When a neutral native indium interstitial in monoclinic InAlI4 (space group P2_1/m) (24-atom cell, from the pure elements) is calculated with rVV10 (remark: doubtful), the defect formation energy is 1.10 eV.

When a (001) slab of CdHfF6 (about 8 Å thick, with Cl for the outermost F) is calculated with HSE12s, the valence band maximum below the vacuum level is 9.52 eV.

When hexagonal dilithium carbonate (space group P6_3/mmc) is calculated with evGW0@PBEsol, the computed energy gap is 6.78 eV. In experiments on Li2CO3 (C2/c), the optical gap is 7.5 eV (roughly, between 7.1 and 7.6 eV by the onset's assumed shape, at 295 K, by reflection electron energy loss spectroscopy).

When the (101) surface of Ta4CoP (space group P4/mcc) (3.8 Å film) is calculated with HSEsol, the computed energy gap is 0.00 eV.